Calculated properties

[PET-MAD-S 1.6 (machine-learned potential)] AlNaFr2F6 (space group Fm-3m) (remark: without LO-TO splitting): highest phonon wavenumber at q = 0 (without LO–TO splitting) = 482 cm^-1
[GW (G0W0 from HSE06)] zinc-blende cuprous bromide: computed minimum direct band gap = 2.313 eV [measured: band gap 3.08 eV]
[LDA] InIrZrMg (space group F-43m): C44 = 102.4 GPa, νH = 0.339
[LDA] CuAu-ordered copper indium sulfide (space group P-4m2), ε_biax = -1% in the (001) plane (remark: without LO-TO splitting): highest phonon wavenumber at q = 0 (without LO–TO splitting) = 323 cm^-1 [measured: unstrained CuInS2 (I-42d): highest zone-centre phonon 328 cm⁻¹ (infrared spectroscopy)]
[r²SCAN] ZnMg3O4 (space group Cmmm), ε_biax = +2.4% in the (001) plane: average volume per atom = 9.7 Å3/atom
[HISS+SOC] Pb3GeO8 (space group R-3) (remark: doubtful): directional harmonic mean hole mass ⟨1/mh*⟩⁻¹ = 1.345 m_e
[r²SCAN] Na6OTe2 (space group P-3m1): lattice parameter a = 6.807 Å, c-axis length = 5.186 Å, ρ = 3.265 g cm⁻³, average nearest-neighbour interatomic distance = 2.487 Å
[MS-B86bl] VOs (space group Pm-3m): ΔHf = -0.27 eV/atom
[r²SCAN] Cu3Si2 (space group R-3m), +2.25% [0001]/[1-100] shear strain (remark: without LO-TO splitting): highest phonon wavenumber at q = 0 (without LO–TO splitting) = 343 cm^-1
[MACE-MPA-0+D3(BJ) (machine-learned potential)] InBPSb (space group R3m), -1.5% uniaxial strain along [0001], other dimensions held: elastic strain energy = 2.277 meV/atom, stress along the uniaxial loading direction (positive for tension) = -2.283 GPa
[rVV10] W4Se5STe2 (space group P1) (remark: doubtful: it relaxed to a cell whose proportions differ from the given one's by over 8%): bulk modulus B = 48 GPa
[r²SCAN] rock-salt TiN (space group Fm-3m): C44 = 175.2 GPa, νH = 0.226, longitudinal sound velocity vl (polycrystalline) = 10.18 km/s, transverse wave speed cT in a polycrystalline solid = 6.057 km/s, θD from elastic constants = 941.8 K [measured: C44 163 GPa (cubic), Poisson's ratio 0.19 (polycrystal, 298 K), longitudinal speed of sound 9.4 km/s (Brillouin scattering), transverse speed of sound 5.72 km/s (Brillouin scattering), Debye temperature 636 K (B1, calorimetric, computed per mole of metal atoms, not per mole of all atoms, low-temperature specific heat)]
[r²SCAN] Ti4CAs2N (space group P-3m1): phonon resistivity ρph perpendicular to c at T = 300 K = 38.69 micro-ohm cm, ρph(300 K) along c = 38.54 micro-ohm cm, electron-phonon coupling strength λ = 0.429, electronic mean free path at T = 300 K = 4.389 nm
[DD-r2SCANH] HgSb2S2Cl2 (space group C2/m), using the HgSb2Se2Cl2 cell parameters: computed VBM–CBM gap = 1.98 eV
[HISS] Ge2N2O (space group Cmc21), -2% axial strain in the [010] direction: computed minimum direct band gap = 5.563 eV
[HSE12] Hf2CSi (space group P63/mmc): electronic DOS in a window of about ±0.2 eV centered on the Fermi energy = 0.236 states/eV per atom, modulus of rigidity (Hill average) = 120.5 GPa, Hill Young's modulus EH = 294.0 GPa, C11 = 317.7 GPa, C12 = 77.61 GPa, C13 = 114.2 GPa
[HSE06] Sc2Hf2O7 (space group C2/m): average Sc-site bond length (6 nearest neighbors) = 2.163 Å
[PBEsol] PbSrBa2Te3S (space group Pm): average volume per atom = 36.1 Å3/atom
[HSEsol] ZnTa3 (space group Pm-3n): computed VBM–CBM gap = 0.00 eV
[PBEsol] Zn3CaO4 (space group Amm2) (remark: doubtful): static dielectric constant ε0 = 9.4
[r2SCAN+rVV10] Ga2PSb (space group Cm): ΔHf = -0.29 eV/atom
[r²SCAN] K3Ag3P2 (space group R-3m): direction-averaged optical dielectric constant = 6.819, polarization-averaged long-wavelength refractive index = 2.611
[r2SCAN+D3(BJ)-ATM] TlRb2SbO4 (space group Imm2), using the Rb2TlPO4 cell parameters (remark: without LO-TO splitting): highest phonon wavenumber at q = 0 (without LO–TO splitting) = 806 cm^-1
[r²SCAN] GaZr2N (space group R3m): intrinsic resistivity at 300 K = 33.6 micro-ohm cm
[MACE-MPA-0 (machine-learned potential)] Cs3NbSe3Te (space group R3m): ΔHf = -1.07 eV/atom
[MS-PBEl] rock-salt BaTe (space group Fm-3m): computed VBM–CBM gap = 1.91 eV
[PBEsol] ZnFeZr2 (space group P4/mmm): C12 = 92.95 GPa, C13 = 107.6 GPa, C33 = 168.7 GPa, C44 = 24.06 GPa, max. atomic spin moment ms = 0.844 μB, νH = 0.373
[r²SCAN] Al2Pt2AgLa (space group Cccm) (remark: doubtful): electronic DOS in a window of about ±0.4 eV centered on the Fermi energy = 0.507 states/eV per atom
[r²SCAN] Sr2MnSnO6 (space group I4/m), -1.2% biaxial strain in the (001) plane: magnetic moment per atom = 0.30 Bohr magnetons per atom
[PBEsol] CuPF6 (space group Fm-3m): average volume per atom = 14.0 Å3/atom
[PBEsol] Zn3Mg2SSe4 (space group R3m), ε_biax = +0.8% in the (10-10) plane: average volume per atom = 23.3 Å3/atom
[LDA] Ga2Al4Sb5As (space group R3): electron effective mass m* = 0.14 m_e